crystal	space group	method	result	experiment
Cs3Pm2ErTe6	C2/m	r²SCAN+rVV10 shifted to the HSE06 gap	RI (long-wavelength limit) 2.48; high-frequency dielectric constant 6.14; refractive index at a wavelength of 589 nm 2.79; birefringence in the long-wavelength limit 0.123; birefringence at 589 nm 0.238; direct absorption edge (α = 1 μm⁻¹) 2.69 eV	-
Ba2SrThSe7	Imm2	r²SCAN+rVV10 shifted to the HSE06 gap	RI (long-wavelength limit) 2.46; high-frequency dielectric constant 6.03; refractive index at a wavelength of 589 nm 2.68; birefringence in the long-wavelength limit 0.130; birefringence at 589 nm 0.116; direct absorption edge (α = 1 μm⁻¹) 2.22 eV	-
ordered Cs0.5Rb1.5OsO4	P-3m1	r²SCAN shifted to the HSE06 gap	RI (long-wavelength limit) 1.78; high-frequency dielectric constant 3.19; refractive index at a wavelength of 589 nm 1.86; birefringence in the long-wavelength limit 0.044; birefringence at 589 nm 0.041; direct absorption edge (α = 1 μm⁻¹) 2.55 eV	-
2H-WS2	P63/mmc	r²SCAN+rVV10 shifted to the HSE06 gap	RI (long-wavelength limit) 3.28; high-frequency dielectric constant 10.7; refractive index at a wavelength of 589 nm 3.84; birefringence in the long-wavelength limit 0.722; birefringence at 589 nm 1.282; direct absorption edge (α = 1 μm⁻¹) 2.30 eV	refractive index 2.44 (layered, uniaxial, at 1550 nm, along c, spectroscopic ellipsometry), size of the birefringence 1.31 (roughly, optically negative, for light of 1,550 nm, by spectroscopic ellipsometry, on exfoliated multilayer flakes); WS2 (3R, R3m): electronic permittivity 19 (in the basal plane, 298 K, derived from reflectance at 0.83 um)
K2ZnGeTe4	I-42m	r²SCAN+rVV10 shifted to the HSE06 gap	RI (long-wavelength limit) 2.72; high-frequency dielectric constant 7.37; refractive index at a wavelength of 589 nm 3.38; birefringence in the long-wavelength limit 0.353; birefringence at 589 nm 0.514; direct absorption edge (α = 1 μm⁻¹) 1.87 eV	-
CdHf2TeO8	Cmmm	r²SCAN shifted to the HSE06 gap	RI (long-wavelength limit) 1.97; high-frequency dielectric constant 3.90; refractive index at a wavelength of 589 nm 2.01; birefringence in the long-wavelength limit 0.091; birefringence at 589 nm 0.092; Abbe number V_d 41	-
Na4Ge2S5	P-1	r²SCAN shifted to the HSE06 gap	RI (long-wavelength limit) 2.14; high-frequency dielectric constant 4.59; refractive index at a wavelength of 589 nm 2.25; birefringence in the long-wavelength limit 0.113; birefringence at 589 nm 0.116; Abbe number V_d 14	-
Cs2PbFeCl6	Immm	r²SCAN+U+rVV10 shifted to the HSE06 gap	RI (long-wavelength limit) 1.87; high-frequency dielectric constant 3.49; refractive index at a wavelength of 589 nm 1.92; Abbe number V_d 23; direct absorption edge (α = 1 μm⁻¹) 3.90 eV; calculated absorption onset energy minus bandgap 0.32 eV	-
Na3Y3NpSe8	R-3m	r²SCAN+rVV10 shifted to the HSE06 gap	RI (long-wavelength limit) 2.35; high-frequency dielectric constant 5.50; refractive index at a wavelength of 589 nm 2.51; birefringence in the long-wavelength limit 0.176; birefringence at 589 nm 0.246; direct absorption edge (α = 1 μm⁻¹) 2.56 eV	-
Rb2NbI5Br	I4mm	r²SCAN+rVV10 shifted to the HSE06 gap	RI (long-wavelength limit) 2.19; high-frequency dielectric constant 4.81; refractive index at a wavelength of 589 nm 2.60; birefringence in the long-wavelength limit 0.167; birefringence at 589 nm 0.541; direct absorption edge (α = 1 μm⁻¹) 1.99 eV	-
beta-silver vanadium trioxide	Cm	r²SCAN shifted to the HSE06 gap	RI (long-wavelength limit) 2.45; high-frequency dielectric constant 6.01; refractive index at a wavelength of 589 nm 2.63; birefringence in the long-wavelength limit 0.187; birefringence at 589 nm 0.241; Abbe number V_d 9.3	-
C12H17N3O2	P-1	r²SCAN+rVV10 shifted to the HSE06 gap	RI (long-wavelength limit) 1.75; high-frequency dielectric constant 3.06; refractive index at a wavelength of 589 nm 1.82; birefringence in the long-wavelength limit 0.506; birefringence at 589 nm 0.618; Abbe number V_d 14	-
C3H8NO5P	P21/c	r²SCAN+rVV10 shifted to the HSE06 gap	RI (long-wavelength limit) 1.57; high-frequency dielectric constant 2.47; refractive index at a wavelength of 589 nm 1.58; birefringence in the long-wavelength limit 0.023; birefringence at 589 nm 0.026; Abbe number V_d 74	-
CaMnF4	P4/nbm	r²SCAN+U shifted to the HSE06 gap	RI (long-wavelength limit) 1.50; high-frequency dielectric constant 2.24; refractive index at a wavelength of 589 nm 1.50; birefringence in the long-wavelength limit 0.003; birefringence at 589 nm 0.003; Abbe number V_d 86	-
Rb4P2Se9	C2/c	r²SCAN+rVV10 shifted to the HSE06 gap	RI (long-wavelength limit) 2.24; high-frequency dielectric constant 5.04; refractive index at a wavelength of 589 nm 2.45; birefringence in the long-wavelength limit 0.244; birefringence at 589 nm 0.348; direct absorption edge (α = 1 μm⁻¹) 2.51 eV	-
RaPtH6	R-3m	r²SCAN shifted to the HSE06 gap	RI (long-wavelength limit) 2.01; high-frequency dielectric constant 4.06; refractive index at a wavelength of 589 nm 2.08; birefringence in the long-wavelength limit 0.000; birefringence at 589 nm 0.000; Abbe number V_d 22	-